First-principles data

With r²SCAN, we obtain for orthorhombic SnGeO4 (Cmmm) a me* of 0.22 m_0.

Calculations on tetragonal GaAlLi2Te4 (I-4) with LDA yield a me* of 0.46 m_0.

Calculations on half-Heusler LiZnAs (F-43m) with r2SCAN+rVV10 yield a me* of 0.09 m_0.

With WC, we obtain for defect chalcopyrite Ga2HgSe4 (I-4) a me* of 0.10 m_0.

Calculations on marcasite FeS2 (Pnnm) with PBEsol yield a me* of 1.44 m_0.

With PBE, we obtain for c-BN a me* of 0.39 m_0.

Calculations on trigonal ZnMgO2 (P3m1) (+3% uniaxial strain along [0001]) with LDA yield a me* of 0.25 m_0.

Calculations on trigonal GaBNP (P3m1) (+1.2% biaxial strain in the (0001) plane) with TPSS yield a me* of 0.22 m_0.

With GLLB-SC, we obtain for stishovite (SiO2) (P42/mnm) (-3.6% uniaxial strain along [110]) a me* of 0.46 m_0. Experiment gives SiO2 (amorphous) an electron mass of 0.5 m_e (film, tunnelling effective mass, thermally grown thin oxide, Fowler-Nordheim tunnelling).

With PBEsol, we obtain for Mg3PbSe4 (P-43m) (remark: doubtful) a me* of 5.19 m_0.

Calculations on wurtzite InP with rSCAN yield a me* of 0.08 m_0. In experiments on InP (P63mc), the electron mass is 0.078 m_e (nanostructure, along c, magneto-photoluminescence up to 29 T).

With LDA (VWN), we obtain for trigonal ZnBeS2 (P3m1) a me* of 0.46 m_0.

With PBEsol, we obtain for LiScS2 (R-3m) (at 2 GPa) a me* of 0.49 m_0.

Calculations on 1T-SnS2 (-2% biaxial strain in the (0001) plane) with LDA (VWN) yield a me* of 0.36 m_0.

Calculations on rhombohedral GaInN2 (R-3m) with PBEsol yield a me* of 0.28 m_0.

With PBEsol, we obtain for cubic perovskite MgKF3 (at 3 GPa) a me* of 0.51 m_0.

With PBEsol+D3, we obtain for cubic KCs3I4 (Pm-3m) a me* of 0.35 m_0.

Calculations on rocksalt SrTe (Fm-3m) (-0.8% biaxial strain in the (001) plane) with LDA (VWN) (remark: doubtful) yield a me* of 0.33 m_0.

Calculations on antifluorite Rb2S (Fm-3m) (+1.6% biaxial strain in the (001) plane, other dimensions held) with MS2 yield a me* of 0.37 m_0.

Calculations on cubic NaSbF6 (Fm-3m) (-1.5% uniaxial strain along [111]) with PBEsol yield a me* of 0.87 m_0.

With PBEsol, we obtain for tetragonal Zn3MgNa4As4 (I-42m) a me* of 0.06 m_0.

Calculations on rocksalt CaS (+1.5% biaxial strain in the (001) plane) with LDA (remark: doubtful) yield a me* of 0.40 m_0.

With PBE+D3(BJ), we obtain for trigonal GaSrSiH (P3m1) (-2% biaxial strain in the (0001) plane) a me* of 0.30 m_0.

With PBEsol, we obtain for delafossite CuScO2 (R-3m) (+2% biaxial strain in the (10-10) plane) a me* of 0.69 m_0.

With AM05, we obtain for rutile SnO2 (+1.5% biaxial strain in the (001) plane) a me* of 0.19 m_0. When unstrained SnO2 (P42/mnm) is measured, the electron mass is 0.3 m_e (density-of-states).

Calculations on tetragonal B3P2Sb (I-4m2) with PW91+SOC (remark: doubtful) yield a me* of 0.34 m_0.

With TPSS, we obtain for tetragonal ZnSr2N2 (I4/mmm) (on the lattice of Ca2ZnN2) (remark: doubtful) a me* of 1.13 m_0.

Calculations on rhombohedral ZnSiN2 (R3m) (-0.75% biaxial strain in the (0001) plane) with PBE+D3(BJ) yield a me* of 0.23 m_0.

Calculations on orthorhombic TiSiO4 (Cmmm) with r²SCAN yield a me* of 0.92 m_0.

Calculations on antifluorite Li2Te (Fm-3m) with PBEsol yield a me* of 0.34 m_0.

Calculations on 3C-SiC (F-43m) with revTPSS yield a me* of 0.28 m_0. In experiments on SiC (F-43m), the electron mass is 0.31 m_e (zincblende).

Calculations on Y2O3 (P-3m1) (on the lattice of La2O3) with PBEsol yield a me* of 0.37 m_0.